First-principles data

formula; symmetry; case; measured; functional; remark; result
hexagonal NiSrSb; P-6m2, hexagonal; -; -; r²SCAN+rVV10; -; "mass density 5.95 g/cm^3; decomposition energy (negative if stable) 73 meV/atom; E_coh 3.93 eV/atom; electronic density of states at the Fermi level N(E_F) 0.66 per eV per atom"
hexagonal PbPdCa; P-62m, hexagonal; -; -; r²SCAN; -; "solar absorptance α_s (flat surface) 43 %; −Re(ε)/Im(ε) at a wavelength of 633 nm 0.00; reflectance (633 nm) 54 %; luminous transmittance in daylight (10 nm film) 24 %; 633 nm reflectivity contrast between light polarizations 12 points; second-largest principal plasma energy ħω_p as a fraction of the largest 0.78"
tetragonal ZnLiNaBr4; I-4, tetragonal; -; -; r²SCAN+rVV10; -; K_0 15 GPa
orthorhombic PtLi2H3; Immm, orthorhombic; -; -; r²SCAN; -; "Allen-Dynes logarithmic average frequency ω_ln calculated with the r2SCAN functional 38.9 meV; clean-limit London penetration depth (r2SCAN) 39 nm; clean-limit coherence length (r2SCAN) 8770 nm; λ⟨ω²⟩ (r2SCAN) 2205 meV²; thermodynamic critical field H_c at 0 K 1 mT"
tetragonal Bi2Mn2Ba; I4/mmm, tetragonal; -; -; r²SCAN; -; net magnetization 0.00 Bohr magnetons per atom
monoclinic YNaGeS4; P21, monoclinic; -; -; r²SCAN; -; calculated bandgap 2.81 eV
antiperovskite ZnCo3N; -; -; -; r²SCAN; -; "current polarization (j_↑ − j_↓)/(j_↑ + j_↓) 34 %; lowest Drude plasma frequency in any crystal direction 3.55 eV; maximum plasma frequency over all directions 3.55 eV; electron mean free path–resistivity product λρ_0 13.9 10⁻¹⁶ Ω m²; resistivity × electron MFP, best axis 13.9 10⁻¹⁶ Ω m²; product of bulk resistivity and mean free path along the least favourable axis 13.9 10⁻¹⁶ Ω m²"
rhombohedral MoCdMg2O6; R3, rhombohedral; gap: HSE06, wavelength: 589, thickness: 500; -; an independent-particle absorption spectrum (r²SCAN, shifted to HSE06's gap); -; Abbe number 12.0
tetragonal Sn2AgLa; P4/mmm, tetragonal; -; -; r²SCAN; -; E_f -0.47 eV/atom
Al2CTe; I-42d; -; -; a calculation of effective masses (r²SCAN on HSE06's structure, without spin-orbit coupling); -; "m_h* along the lightest direction 0.65 m_0; m_h* along the heaviest direction 0.85 m_0; energy separation between the highest and second-highest valence bands at the VBM k-point 0.08 eV; minimum energy separation to the next conduction band for states near the CBM 1.01 eV; r2SCAN minimum direct VB1–VB2 splitting near the VBM 0.01 eV"
marcasite-type ruthenium diphosphide; Pnnm, orthorhombic; -; volume = 14.42 Å³/atom (diffraction); r²SCAN, at 300 K with vibrations; -; r2SCAN volume at 300 K including vibrational effects 14.68 Å³ per atom
triclinic Sb3AsO6; P-1, triclinic; -; -; r²SCAN+rVV10; -; V/N 16.2 Å³ per atom
tetragonal GaNaTe2; I4/mcm, tetragonal; -; -; r²SCAN+rVV10 with independent particles and HSE06's gap, where absorption reaches 1 per μm; by direct transitions alone, 1.32 eV above the indirect gap; E(α = 1 μm⁻¹) 2.18 eV
CsSnBr2F; P21/c; -; -; r²SCAN+rVV10; -; "mass density 4.20 g/cm^3; E_coh 3.42 eV/atom"
orthorhombic scandium oxychloride; Cmcm, orthorhombic; -; -; r²SCAN+rVV10; -; V/N 19.5 Å³ per atom
skutterudite Ru4CeP12; -; -; -; r²SCAN; -; "mass density 5.80 g/cm^3; decomposition energy (negative if stable) -16 meV/atom; E_coh 4.88 eV/atom"